Simulation summary

## SiC (10-10) [#194], slab thickness = 7.4 Å
GGA-PBEsol results
γ_surf: 3.27 J/m^2
lab value: SiC (phase not stated): mean surface energy 2.8 J/m² (ceramic)

## Cd4SSeTe2 [R3m]
GGA-PBEsol results
lattice parameter along the a axis: 4.407 Å
c lattice constant: 43.24 Å

## RuO2 [#136]
GGA-PBE results
mean density of states in a window of roughly ±0.4 eV centred on E_F: 0.678 states/eV per atom

## body-centered cubic Li
r²SCAN results
average volume per atom: 21.0 A^3/atom
lab value: volume 21.63 Å³/atom (293 K, diffraction)

## LiInAsCl (11-20) [#160], slab thickness = 8.4 Å
GGA-PBEsol results
ionisation energy: 5.20 eV

## TiSi [Cmmm], (010) surface, 10.5 Å film
GGA-PBE results
average distance from each atom to its closest neighbor: 2.634 Å
height difference between the highest and lowest nuclei in the film: 8.568 Å
shortest interatomic distance: 2.633 Å

## In5GaSe6, neutral gallium antisite on the selenium site (Ga(Se)) (site 5 of 6) in a sheet, supercell of 36 atoms
HSE results
remark: doubtful
EA: 4.87 eV

## Nb2MoN3 [Cmcm]
PET-MAD-S 1.6 (machine-learned potential) results
remark: without LO-TO splitting
highest-frequency Γ mode without LO–TO splitting: 638 cm-1